compound; symmetry; system; measured; theory; remark; result
InGeO₃; P3̄1m; V_{O}, at the chemical potential limit most favorable to the defect; -; r²SCAN with HSE06 band edges; -; "ΔE_f(q = +2) with the Fermi energy at the VBM -1.06 eV; ΔE_f(q = +1) with the Fermi energy at the VBM 0.02 eV; ΔE_f(q = 0) with the Fermi energy at the VBM 1.26 eV"
La₂Zr₂O₇ (lanthanum zirconate); C2/m; La_{Zr}; -; r²SCAN with HSE06 band edges; -; "zero-phonon line for electron capture in charge state 0 4.17 eV; Franck-Condon shift d_FC for capture of an electron by a center of charge 0 1.47 eV; ⟨ħω⟩ (e⁻ capture, initial q = 0) 54 meV; Huang–Rhys factor (lower bound) for electron capture in the 0 charge state 27.5; classical electron capture barrier for charge state 0 1.24 eV; vertical emission energy for radiative electron capture by the 0 state 2.70 eV"
Ca₃BN₃; P4/mmm; Fe_{Ca}, Wyckoff position 1a (0, 0, 0); -; r²SCAN with HSE06 band edges; -; "number of unpaired electrons in the +1 charge state 3; number of unpaired electrons in the 0 charge state 4"
ScAsS₃; Pnma; Ni_{Sc}; -; r²SCAN+rVV10 with HSE06 band edges; -; "zero-phonon line for electron capture in charge state +1 0.96 eV; Franck-Condon shift d_FC for capture of an electron by a center of charge +1 0.51 eV; ⟨ħω⟩ (e⁻ capture, initial q = +1) 30 meV; Huang–Rhys factor (lower bound) for electron capture in the +1 charge state 17.2; classical electron capture barrier for charge state +1 0.10 eV; vertical emission energy for radiative electron capture by the +1 state 0.45 eV"
α-germanium selenide; Pnma; (1 0 0)-oriented surface, terminated by Ge over Se, from the bulk band edges; GeSe (Pnma): electron affinity 4.27 eV (ionisation energy less the band gap); r²SCAN+rVV10; -; E_vac − E_CBM 3.8 eV
CsCO2N6; P21/c; (010) surface, ending in O over CsN; -; r²SCAN; -; E_surf 0.1 J/m²
Sn₃GeO₈; Immm; V_{Ge}; -; r²SCAN with HSE06 band edges; further charges may be stable; "trap level E_t − E_v (+2/+1) 0.55 eV; trap depth E_c − E_t (+2/+1) 2.33 eV; trap level E_t − E_v (+1/0) 1.24 eV; trap depth E_c − E_t (+1/0) 1.63 eV; trap level E_t − E_v (0/-2) 1.90 eV; trap depth E_c − E_t (0/-2) 0.97 eV"
GdZnTl; P6₃/mmc; (101̄2)-oriented surface, terminated by ZnTl over 2 Gd; -; r²SCAN; -; mean in-plane tensile surface stress 0.6 N/m
SrSc₂O₄ (strontium scandate); Pnma; Hᵢ, at the chemical potential limit most favorable to the defect; -; r²SCAN with HSE06 band edges; -; "ΔE_f(q = +1) with the Fermi energy at the VBM -1.67 eV; ΔE_f(q = -1) with the Fermi energy at the VBM 6.23 eV"
GaSb0.889P0.111; F-43m; random alloy; -; r²SCAN+rVV10; -; formation energy -0.2 eV per atom
CuAl; P2₁/m; (0 0 1)-oriented surface, terminated by Al over Cu; -; r²SCAN; -; "average surface energy of the two slab faces 1.69 J/m²; average isotropic surface stress (positive = tensile) 2.6 N/m"
Ag2HgGeS4; Pc; F on S's site, site 2a at 0.37 0.33 0.27; -; HSE; -; "trap level E_t − E_v (+1/0) 1.52 eV; trap depth E_c − E_t (+1/0) 0.01 eV"
EuSn₃; Pm3̄m; (1 1 0)-oriented surface, terminated by 2 Sn over EuSn; -; r²SCAN; -; workfunction 4.2 eV
AgPbAsS₃; P2₁/c; Hᵢ; -; r²SCAN with HSE06 band edges; -; "zero-phonon line for electron capture in charge state 0 1.07 eV; Franck-Condon shift d_FC for capture of an electron by a center of charge 0 0.78 eV"
PtSi₃P₂; P1; -; -; r²SCAN; -; cohesion energy calculated with SO coupling 4.77 eV per atom
Cd4SiS6; Cc; -; volume 22.78 Å³/atom (diffraction); r²SCAN; -; V/N 23 Å³/atom
Zn₂TeSe; Cm; Li_{Zn}, Wyckoff position 2a (0.75, 0, 0.22); -; DD-RSH-CAM; -; "trap level E_t − E_v (0/-1) 0.05 eV; trap depth E_c − E_t (0/-1) 2.54 eV"
KNa₂BN₂; I4/mmm; (1 1 0)-oriented surface, terminated by a half layer of Na over KBN₂; -; r²SCAN; -; "unoccupied surface-state position below the conduction band edge 1.36 eV; mean in-plane tensile surface stress -0.1 N/m"
Bi₂OS₂; P4/nmm; N_{S}, Wyckoff position 2c at (0.25, 0.25, 0.39), growth conditions giving the defect its lowest formation energy; -; r²SCAN+rVV10 with HSE06 band edges; further charges may be stable; ΔE_f(q = -1) with the Fermi energy at the VBM 3.71 eV
TiOsSi; Ima2; neutral V_{Os}, under Os-rich growth conditions, 4a site at x = 0, y = 0, z = 0.33; -; r²SCAN; Another defect let the crystal relax to a form that is 3 meV per atom lower, so the crystal may be unstable, though in a metal so small a gain may come from the sampling of k-points; "energy of formation with atoms fixed at their unrelaxed positions 2.08 eV; net moment change 0.0 Bohr magnetons"
Ta₂O₅ (tantalum pentoxide); C2/m; O vacancy migration, ion charge: -2, path: the easiest; -; HSE06 on a learned potential's paths; -; migration barrier 1.23 eV
CuAlTeS; I2₁2₁2₁; (0 1 1)-oriented surface, terminated by Cu over Te, from the bulk band edges; -; r²SCAN; -; VBM depth below vacuum 5.0 eV
Sn₂S₃ (tin sesquisulfide); P2₁/m; (0 0 1)-oriented surface, terminated by S over Sn, from the bulk band edges; Sn2S3 (Pnma): ionisation energy 4.66 eV (single crystal, XPS valence band edge and secondary electron cutoff); HSE; -; VBM depth below vacuum 5.8 eV
Sr₇GeN₆; Pbcn; Cr_{Ge}; -; HSE; further charges may be stable; "trap level E_t − E_v (+2/+1) 1.41 eV; trap depth E_c − E_t (+2/+1) 0.75 eV"
güggenite (Cu₂MgO₃); -; neutral V_{Mg}, under magnesium-rich conditions; -; r²SCAN; -; defect formation enthalpy ΔH_f 6.9 eV
MgAl2S4; Pnma; Fe on Mg's site; -; HSE; -; "trap level E_t − E_v (+1/0) 0.85 eV; trap depth E_c − E_t (+1/0) 3.22 eV; trap level E_t − E_v (0/-1) 3.63 eV; trap depth E_c − E_t (0/-1) 0.43 eV"
LaPdIn₂; Cmcm; neutral V_{La}, under lanthanum-rich conditions; -; r²SCAN; -; "energy of formation with atoms fixed at their unrelaxed positions 2.85 eV; net moment change 0.0 Bohr magnetons"
BaMgZn2Al; I-4m2; (101) surface, ending in Mg over Zn and, on the other side, ending in Ba over Al; -; r²SCAN; -; "average surface energy of the two slab faces 0.83 J/m²; average isotropic surface stress (positive = tensile) 0.3 N/m"
SrTiO3; P4mm; (110) surface, ending in half a plane of O over SrTiO; -; r²SCAN; -; mean in-plane tensile surface stress 0.1 N/m
SrPt2Al2; I4/mmm; (001) surface, ending in half a plane of Sr over Pt; -; r²SCAN; -; vertical relaxation of surface strontium (negative towards the centre of the slab) -0.12 angstrom
ZrCoGa; P6̄2m; (101̄0)-oriented surface, terminated by a half layer of Ga over Co and, on the other side, terminated by a half layer of Ga over ZrCoGa; -; r²SCAN; -; "average surface energy of the two slab faces 2.12 J/m²; average isotropic surface stress (positive = tensile) 1.5 N/m"
Ca2CoSi2O7; P-421m; (110) surface, ending in half a plane of Co over 2 O; -; r²SCAN+U; -; m_loc of the uppermost Co sites 2.54 Bohr magnetons